{"formula": "Sr2CaSbCl3", "sg": "P4/mmm, no. 123", "xc": "PBEsol+D3", "C33 [GPa]": 96.93, "C44 [GPa]": 12.43, "maximum zone-centre vibrational frequency of the computational cell [cm-1]": 246.3, "Hill-averaged Poisson ratio": 0.247, "polycrystalline longitudinal elastic wave velocity vl [km s⁻¹]": 4.252, "vt (polycrystal) [km s⁻¹]": 2.465}
{"formula": "Ir2PdGe3", "sg": "P4/mmm, no. 123", "xc": "DFT-PBEsol", "C33 [GPa]": 210.2, "C44 [GPa]": 28.85, "direction-averaged Drude plasma frequency [eV]": 5.583, "Drude ħω_p (ab-plane component) [eV]": 5.319, "intraband plasma frequency ωp (E ∥ c) [eV]": 6.077, "direction-averaged ρλ [10⁻¹⁶ Ω m²]": 9.069}
{"formula": "Sc2AlN", "sg": "P63/mmc, no. 194", "xc": "DFT-HSE06", "C33 [GPa]": 242.9, "C44 [GPa]": 83.27, "Hill-averaged Poisson ratio": 0.201, "polycrystalline longitudinal elastic wave velocity vl [km s⁻¹]": 8.268, "vt (polycrystal) [km s⁻¹]": 5.057, "ΘD (elastic) [K]": 658.9}
{"formula": "BaYPd2P2", "sg": "P-3m1, no. 164", "xc": "DFT-HSE06", "C33 [GPa]": 135.2, "C44 [GPa]": 36.99, "Hill-averaged Poisson ratio": 0.303, "polycrystalline longitudinal elastic wave velocity vl [km s⁻¹]": 4.788, "vt (polycrystal) [km s⁻¹]": 2.543, "ΘD (elastic) [K]": 305.0}
{"formula": "LuRu2B2", "sg": "I4/mmm, no. 139", "xc": "DFT-PBEsol", "C33 [GPa]": 166.3, "C44 [GPa]": 36.25, "Hill-averaged Poisson ratio": 0.154, "polycrystalline longitudinal elastic wave velocity vl [km s⁻¹]": 3.769, "vt (polycrystal) [km s⁻¹]": 2.412, "ΘD (elastic) [K]": 330.9}
{"formula": "ordered Hf0.5Zr0.5SeTe", "sg": "P3m1, no. 156", "xc": "optB88-vdW", "C33 [GPa]": 35.50, "C44 [GPa]": 8.94, "Hill-averaged Poisson ratio": 0.248}
{"formula": "Co5Al4Sn", "sg": "P4/mmm, no. 123", "xc": "DFT-PBEsol", "C33 [GPa]": 281.5, "C44 [GPa]": 100.4, "Hill-averaged Poisson ratio": 0.277, "polycrystalline longitudinal elastic wave velocity vl [km s⁻¹]": 6.609, "vt (polycrystal) [km s⁻¹]": 3.673, "ΘD (elastic) [K]": 532.8}
{"formula": "Ta2PtGa3", "sg": "R-3m, no. 166", "xc": "DFT-PBEsol", "C33 [GPa]": 380.8, "C44 [GPa]": 97.58, "Hill-averaged Poisson ratio": 0.294, "polycrystalline longitudinal elastic wave velocity vl [km s⁻¹]": 4.833, "vt (polycrystal) [km s⁻¹]": 2.612, "ΘD (elastic) [K]": 350.1}
{"formula": "ordered Y3HgAl0.5In1.5", "sg": "I4mm, no. 107", "xc": "DFT-PBEsol", "C33 [GPa]": 82.57, "C44 [GPa]": 51.01, "Hill-averaged Poisson ratio": 0.314, "polycrystalline longitudinal elastic wave velocity vl [km s⁻¹]": 3.838, "vt (polycrystal) [km s⁻¹]": 1.998, "ΘD (elastic) [K]": 228.2}
{"formula": "Ag2CdSiSe4", "sg": "I-42m, no. 121", "xc": "DFT-PBEsol", "C33 [GPa]": 72.47, "C44 [GPa]": 20.26, "Hill-averaged Poisson ratio": 0.378, "polycrystalline longitudinal elastic wave velocity vl [km s⁻¹]": 3.757, "vt (polycrystal) [km s⁻¹]": 1.663, "ΘD (elastic) [K]": 191.2}
{"formula": "trigonal BaSi2", "xc": "DFT-r2SCAN", "C33 [GPa]": 84.94, "C44 [GPa]": 51.48, "Hill-averaged Poisson ratio": 0.193, "polycrystalline longitudinal elastic wave velocity vl [km s⁻¹]": 5.145, "vt (polycrystal) [km s⁻¹]": 3.173, "ΘD (elastic) [K]": 354.1, "observed": "BaSi2 (Pnma): longitudinal speed of sound = 4.1 km/s (measured sound velocity), Debye temperature = 260 K"}
{"formula": "Zn3S2Te", "sg": "I-4m2, no. 119", "xc": "DFT-PBEsol", "C33 [GPa]": 88.77, "C44 [GPa]": 38.54, "Hill-averaged Poisson ratio": 0.310, "polycrystalline longitudinal elastic wave velocity vl [km s⁻¹]": 4.669, "vt (polycrystal) [km s⁻¹]": 2.450, "ΘD (elastic) [K]": 291.7}
{"formula": "SrCuIn3", "sg": "I4mm, no. 107", "xc": "DFT-PBEsol", "C33 [GPa]": 81.13, "C44 [GPa]": 29.62, "direction-averaged Drude plasma frequency [eV]": 5.882, "Drude ħω_p (ab-plane component) [eV]": 5.953, "intraband plasma frequency ωp (E ∥ c) [eV]": 5.738, "direction-averaged ρλ [10⁻¹⁶ Ω m²]": 13.20}
{"formula": "Sc3Au2Zn", "sg": "P4/mmm", "xc": "DFT-PBEsol", "C33 [GPa]": 123.5, "C44 [GPa]": 59.46, "Hill-averaged Poisson ratio": 0.328, "polycrystalline longitudinal elastic wave velocity vl [km s⁻¹]": 4.198, "vt (polycrystal) [km s⁻¹]": 2.124, "ΘD (elastic) [K]": 267.6}
{"formula": "ordered Ca0.5Sr1.5Zn", "sg": "P4mm, no. 99", "xc": "DFT-PBEsol", "C33 [GPa]": 33.61, "C44 [GPa]": 14.67, "direction-averaged Drude plasma frequency [eV]": 3.713, "Drude ħω_p (ab-plane component) [eV]": 3.787, "intraband plasma frequency ωp (E ∥ c) [eV]": 3.561, "direction-averaged ρλ [10⁻¹⁶ Ω m²]": 18.61}
{"formula": "CaIrCoSi2", "sg": "I-4m2", "xc": "DFT-PBEsol", "C33 [GPa]": 219.5, "C44 [GPa]": 87.04, "Hill-averaged Poisson ratio": 0.237, "polycrystalline longitudinal elastic wave velocity vl [km s⁻¹]": 5.880, "vt (polycrystal) [km s⁻¹]": 3.454, "ΘD (elastic) [K]": 456.7}
{"formula": "CaCoPH", "sg": "R-3m", "xc": "DFT-PBEsol", "C33 [GPa]": 160.2, "C44 [GPa]": 42.28, "Hill-averaged Poisson ratio": 0.353, "polycrystalline longitudinal elastic wave velocity vl [km s⁻¹]": 5.876, "vt (polycrystal) [km s⁻¹]": 2.801, "ΘD (elastic) [K]": 389.0}
{"formula": "MgHfZn", "sg": "P4/nmm, no. 129", "xc": "DFT-PBEsol", "C33 [GPa]": 88.49, "C44 [GPa]": 70.22, "direction-averaged Drude plasma frequency [eV]": 4.493, "Drude ħω_p (ab-plane component) [eV]": 4.883, "intraband plasma frequency ωp (E ∥ c) [eV]": 3.587, "direction-averaged ρλ [10⁻¹⁶ Ω m²]": 13.24}
{"formula": "RhPt3", "sg": "P4/mmm, no. 123", "xc": "DFT-PBEsol", "C33 [GPa]": 381.6, "C44 [GPa]": 105.6, "Hill-averaged Poisson ratio": 0.359, "polycrystalline longitudinal elastic wave velocity vl [km s⁻¹]": 4.597, "vt (polycrystal) [km s⁻¹]": 2.156, "ΘD (elastic) [K]": 295.3}
{"formula": "Ba4N2FCl", "sg": "R-3m, no. 166", "xc": "PBEsol0", "C33 [GPa]": 80.94, "C44 [GPa]": 24.16, "Hill-averaged Poisson ratio": 0.300, "polycrystalline longitudinal elastic wave velocity vl [km s⁻¹]": 3.923, "vt (polycrystal) [km s⁻¹]": 2.096, "ΘD (elastic) [K]": 240.5}
{"formula": "Mo3W2Ru", "sg": "P4/mmm, no. 123", "xc": "DFT-PBEsol", "C33 [GPa]": 421.9, "C44 [GPa]": 121.2, "direction-averaged Drude plasma frequency [eV]": 5.032, "Drude ħω_p (ab-plane component) [eV]": 5.197, "intraband plasma frequency ωp (E ∥ c) [eV]": 4.684, "direction-averaged ρλ [10⁻¹⁶ Ω m²]": 8.168}
{"formula": "TiNbSe4", "sg": "P-3m1, no. 164", "xc": "rev-vdW-DF2", "C33 [GPa]": 45.63, "C44 [GPa]": 15.72, "Hill-averaged Poisson ratio": 0.227}
{"formula": "Ca3As2", "sg": "P-3m1", "xc": "DFT-PBEsol", "C33 [GPa]": 27.76, "C44 [GPa]": 35.10, "Hill-averaged Poisson ratio": 0.300, "polycrystalline longitudinal elastic wave velocity vl [km s⁻¹]": 4.018, "vt (polycrystal) [km s⁻¹]": 2.149, "ΘD (elastic) [K]": 237.8}
{"formula": "ordered Hg0.5Zn0.5S0.5Se0.5", "sg": "R3m, no. 160", "xc": "DFT-PBEsol", "C33 [GPa]": 108.6, "C44 [GPa]": 18.92, "Hill-averaged Poisson ratio": 0.347, "polycrystalline longitudinal elastic wave velocity vl [km s⁻¹]": 3.721, "vt (polycrystal) [km s⁻¹]": 1.800, "ΘD (elastic) [K]": 209.2}
{"formula": "ZrTi2Te6", "sg": "P-31m", "xc": "rVV10", "C33 [GPa]": 46.53, "C44 [GPa]": 14.82, "Hill-averaged Poisson ratio": 0.259}
{"formula": "ZnWN2", "sg": "P63/mmc, no. 194", "xc": "DFT-PBEsol", "C33 [GPa]": 488.0, "C44 [GPa]": 58.21, "Hill-averaged Poisson ratio": 0.320, "polycrystalline longitudinal elastic wave velocity vl [km s⁻¹]": 6.146, "vt (polycrystal) [km s⁻¹]": 3.159, "ΘD (elastic) [K]": 493.1}
{"formula": "Y2VBiO8", "sg": "I-4m2, no. 119", "xc": "DFT-PBEsol", "C33 [GPa]": 275.9, "C44 [GPa]": 32.49, "Hill-averaged Poisson ratio": 0.352, "polycrystalline longitudinal elastic wave velocity vl [km s⁻¹]": 5.759, "vt (polycrystal) [km s⁻¹]": 2.752, "ΘD (elastic) [K]": 379.2}
{"formula": "LaCuIn3", "sg": "I4mm, no. 107", "xc": "DFT-PBEsol", "C33 [GPa]": 96.20, "C44 [GPa]": 39.45, "direction-averaged Drude plasma frequency [eV]": 4.231, "Drude ħω_p (ab-plane component) [eV]": 4.563, "intraband plasma frequency ωp (E ∥ c) [eV]": 3.472, "direction-averaged ρλ [10⁻¹⁶ Ω m²]": 19.73}
{"formula": "SrAg2Sn3", "sg": "P6/mmm, no. 191", "xc": "DFT-HSE06", "C33 [GPa]": 112.9, "C44 [GPa]": 6.66, "Hill-averaged Poisson ratio": 0.351, "polycrystalline longitudinal elastic wave velocity vl [km s⁻¹]": 3.313, "vt (polycrystal) [km s⁻¹]": 1.587, "ΘD (elastic) [K]": 178.5}
{"formula": "HfV2C2", "sg": "R-3m, no. 166", "xc": "DFT-PBEsol", "C33 [GPa]": 425.3, "C44 [GPa]": 83.38, "Hill-averaged Poisson ratio": 0.277, "polycrystalline longitudinal elastic wave velocity vl [km s⁻¹]": 6.551, "vt (polycrystal) [km s⁻¹]": 3.638, "ΘD (elastic) [K]": 536.6}
{"formula": "HfTiZn", "sg": "P4/nmm", "xc": "DFT-HSE06", "remark": "doubtful: it relaxed to a cell whose proportions differ from the given one's by over 8%", "C33 [GPa]": 144.6, "C44 [GPa]": 58.91, "Hill-averaged Poisson ratio": 0.302}
{"formula": "InPO4", "sg": "I41/amd", "xc": "DFT-PBEsol", "C33 [GPa]": 396.8, "C44 [GPa]": 69.60, "maximum zone-centre vibrational frequency of the computational cell [cm-1]": 1026, "Hill-averaged Poisson ratio": 0.318, "polycrystalline longitudinal elastic wave velocity vl [km s⁻¹]": 6.662, "vt (polycrystal) [km s⁻¹]": 3.440}